Computed values

InNbO₄ (P2/c, no. 13) by DFT (r2SCAN) -> cell length a 4.858 Å, b-axis length 5.798 Å, c-axis length 5.153 Å, ∠(a, c) 91.02 deg; vs experimental value: a = 4.836, b = 5.771, c = 5.144 Å (powder X-ray diffraction, on the paper's own axes)
demicheleite-(I) (BiSI) by HSE06+D3 -> cell length a 8.318 Å, b-axis length 4.122 Å, c-axis length 10.015 Å; vs experimental value: a = 8.46, b = 4.14, c = 10.15 Å (diffraction, on the paper's own axes)